formula & symmetry & system & measured & method & mean atomic volume [Å³ per atom] \\
\hline
PdSe & P42/mmc & at 6 GPa & PdSe (P42/mbc) at ambient pressure: volume = 19.50 Å³/atom (153 K, diffraction) & r²SCAN & 21 \\
tetragonal Mg$_{2}$Hg$_{3}$Te$_{5}$ & I-4m2, no. 119 & - & - & SevenNet-l3i5 (machine-learned potential) & 36 \\
rhombohedral Ga$_{3}$VO$_{7}$ & R3m, no. 160 & +2% biaxial strain in the (11-20) plane & - & PET-OMat-S (machine-learned potential) & 13 \\
monoclinic PdCu$_{2}$ & C2/m, no. 12 & at 2 GPa & - & PBEsol & 12 \\